PET-MAD-S 1.6 (machine-learned potential) run on FrK3Br4 [Cmmm] finished: volume per atom = 40.6 Å^3/atom
GFN1-xTB (tight binding) run on MoRu7 [Fmm2] finished: volume per atom = 14.7 Å^3/atom
SCAN run on ordered In0.25Ga0.25Al0.5P [I-4] finished: volume per atom = 21.5 Å^3/atom
PBEsol run on D022 VNi3, (001) biaxial strain, ε = -1.5% finished: volume per atom = 10.6 Å^3/atom [lab value: unstrained VNi3 (I4/mmm): volume = 11.31 Å³/atom (diffraction)]